DFT results

- YbCr2Si2 (No. 139), lutetium-on-ytterbium substitution (LuYb), 1 in 5: GGA-PBEsol (remark: doubtful) unit-cell parameter a 3.720 Å, mean dopant–neighbour distance over the 8 closest atoms 2.897 Å, ΔV_atom/V_atom -0.200 %
- La2CoRhO6 (No. 148), (11-20) facet, 11.2 Å film: r²SCAN mean nearest-neighbour (NN) spacing 2.044 Å, extent of the slab's atomic coordinates along the surface normal 10.48 Å, separation of the closest pair of atoms 1.827 Å
- W4Te3Se9 (P1): PET-OMAD-S (machine-learned potential) (remark: doubtful: it includes the strain energy of another functional's geometry) formation energy per atom -0.21 eV/atom
- MgAgInSe3 (No. 8), (010) facet, 8.5 Å film: HSE E_surf 0.33 J/m^2
- In2HgTe2 (No. 2), neutral native tellurium interstitial (Te_i), 30-atom cell, from the pure elements: DFT-LDA (remark: doubtful: it includes the strain energy of another functional's geometry) energy of formation -0.05 eV
- Ti5GeSb2 (No. 140), (101) facet, 4.6 Å film: r²SCAN electronic density of states near the Fermi level (within about 0.2 eV) 1.161 states/eV per atom
- Sr3Al2SnO9 (P-3m1), neutral Al vacancy, 45-atom cell, from the pure elements: GGA-PBEsol energy of formation 13.21 eV
- Cu4Zn2Sn2SeS7 (No. 9), far pair: MS0 (remark: doubtful) calculated largest spacing between adjacent energy levels near the Fermi level 0.465 eV
- Ta3Ru2Al (No. 123): r²SCAN unit-cell parameter a 2.987 Å, c 10.92 Å
- SrBeAsH (No. 129), neutral oxygen interstitial (O_i), 32-atom cell: HSE calculated largest spacing between adjacent energy levels near the Fermi level 1.723 eV, calculated gap between the highest occupied and lowest unoccupied levels 1.723 eV
- Pd3InAs (P1), Ag substituting for In (site 1 of 2), 1 in 6: PET-OMAD-S (machine-learned potential) substitutional energy 1.26 eV
- MgO (No. 225), platinum-on-magnesium substitution (PtMg), 1 in 27: GGA-PBEsol total spin magnetic moment of the cell 2 μB, maximum site-projected spin moment 1.206 μB
- IrO2 (No. 136), manganese-on-iridium substitution (MnIr), 1 in 8: DFT-LDA (remark: doubtful: it includes the strain energy of another functional's geometry) substitutional energy -2.32 eV
- CsAuSe3 (No. 15), (001) facet, 10.6 Å film: r²SCAN+rVV10 electron affinity χ 3.37 eV
- CaCu4In (No. 216), zirconium-on-calcium substitution (ZrCa), 1 in 4: TM electronic density of states near the Fermi level (within about 0.4 eV) 0.360 states/eV per atom
- HfZr6In (No. 123), neutral native hafnium interstitial (Hf_i), 32-atom cell: HSE electronic density of states near the Fermi level (within about 0.4 eV) 0.855 states/eV per atom
- Tl2HgSiTe4 (I-42m), neutral Si vacancy, 32-atom cell, from the pure elements: DFT-LDA (remark: doubtful: it includes the strain energy of another functional's geometry) energy of formation 1.80 eV
- GeBi4Se7 (P-3m1), Sn substituting for Bi (site 2 of 2), 1 in 12: rev-vdW-DF2 (remark: doubtful: the moment doesn't fit the electron count, so bands are partly filled on this k-mesh) total spin magnetic moment of the cell 0.622 μB, maximum site-projected spin moment 0.096 μB
- InAl4P3Sb2 (No. 160): PET-OMAD-S (machine-learned potential) isotropic shear modulus μ (Hill approximation) 28.73 GPa, Young's modulus E in the Hill approximation 74.93 GPa, c11 105.1 GPa, c12 44.41 GPa, c13 38.28 GPa, c33 121.8 GPa
- BaMg2AgSi (No. 107): r²SCAN+SOC electronic density of states near the Fermi level (within about 0.4 eV) 0.419 states/eV per atom
- Cs2Rb4Au6SbAs3 (No. 6): GGA-PBEsol median optical transition energy 3.020 eV, CsRb2Au3Sb2–CsRb2Au3As2 mixing energy (R-3m endmembers as reference) 2.468 meV atom⁻¹
- Sr6Mg2N (Fm-3m), neutral Sr interstitial, 36-atom cell, from the pure elements: GGA-PBEsol energy of formation 2.03 eV
- YbPt2 (No. 227): r²SCAN unit-cell parameter a 7.618 Å; vs expt.: a = 7.546 Å (diffraction)
- MgTaN2 (No. 141), (101) facet, 7.7 Å film: r²SCAN electronic density of states near the Fermi level (within about 0.2 eV) 0.170 states/eV per atom
- Rb2CaZn2Se2S2 (No. 8): SevenNet-0 (machine-learned potential) formation energy per atom -1.23 eV/atom
- Mn2InTaO6 (No. 146), nitrogen-on-oxygen substitution (NO) (site 1 of 2), 1 in 24: GGA-PBEsol substitutional energy 2.82 eV
- Sr2Ir2GaSi (No. 99): r²SCAN electronic density of states near the Fermi level (within about 0.4 eV) 0.452 states/eV per atom
- La2Ga2Te2SeS (No. 6): HSE calculated VBM–CBM gap 1.93 eV
- HfTi5Ga6 (Immm): GGA-PBEsol electronic density of states near the Fermi level (within about 0.4 eV) 0.725 states/eV per atom
- La8GeSe7 (No. 139), sulfur-on-selenium substitution (SSe) (site 2 of 2), 1 in 14: r²SCAN+rVV10 substitutional energy -0.41 eV
- Rb2TcBr2I4 (No. 12), (001) facet, 12.6 Å film: r²SCAN mean nearest-neighbour (NN) spacing 2.826 Å, extent of the slab's atomic coordinates along the surface normal 9.590 Å, separation of the closest pair of atoms 2.478 Å
- beta-CuCNS (No. 160), hafnium-on-copper substitution (HfCu), 1 in 8: HSE calculated largest spacing between adjacent energy levels near the Fermi level 1.664 eV, calculated gap between the highest occupied and lowest unoccupied levels 1.075 eV, total spin magnetic moment of the cell 3 μB; vs expt.: undoped CuCNS (beta, hexagonal (rhombohedral), R3m): band gap 3.6 eV (powder, UV-visible absorption)